When Ti3Nb3Ir2 (R32) is calculated with r2SCAN+rVV10 (remark: doubtful: the average over energy may be far from the value at the Fermi level itself, and can even change the other way), the electronic density of states near the Fermi level (within about 0.2 eV) is 0.699 states/eV per atom.
When trigonal Y2ZrCu3 (P-3m1) is calculated with PET-OMat-S (machine-learned potential), the C44 is 27.21 GPa, the Poisson's ratio (Voigt–Reuss–Hill average) is 0.336, the isotropic aggregate V_P is 4.299 km/s, the speed of sound (shear waves, polycrystal) is 2.137 km/s and the Debye characteristic temperature from elastic data is 264.6 K.
We ran PBEsol on tetragonal SmIr2Ge2 (I4/mmm) and found that its magnetization M is 1.15 μB/atom.
We ran rVV10 on rhombohedral SnSb2Te4 (R-3m) (-1% uniaxial strain parallel to [1-100]) and found that its average volume per atom is 34.0 Å^3/atom. Experiment gives unstrained SnSb2Te4 (R-3m) a volume of 31.94 Å³/atom (diffraction).
We ran AM05 on RhSn2 (I4/mcm) (+2% biaxial strain in the (001) plane) (remark: doubtful) and found that its energy difference ΔE with respect to the unstrained lattice is 11.06 meV/atom.
We ran HISS+SOC on monoclinic Li2SnI4 (C2/m) and found that its calculated E_g^dir is 3.228 eV.
When ScInTeS5 (P1) is calculated with PBEsol, the B_0 is 16 GPa.
When trigonal YLa (P-3m1) is calculated with r2SCAN-L, the average volume per atom is 35.7 Å^3/atom.
We ran HSE06 on CsK2LiCl4 (Cmmm) and found that its ΔE_f is -1.96 eV/atom.
We ran r2SCAN+D3(BJ) on rhombohedral Bi2Se2Te (R3m) and found that its ΔE (vs. R-3m phase) is -42.18 meV/atom.
When rhombohedral ZnSiN2 (R-3m) is calculated with PET-OMat-S+D3(BJ) (machine-learned potential), the average volume per atom is 8.6 Å^3/atom.
When SnS2 (R-3m) (+4.5% uniaxial strain along [1-100], other dimensions held) is calculated with optB88-vdW, the energy difference ΔE with respect to the unstrained lattice is 15.81 meV/atom and the applied uniaxial stress (σ > 0 for tension) is 4.540 GPa.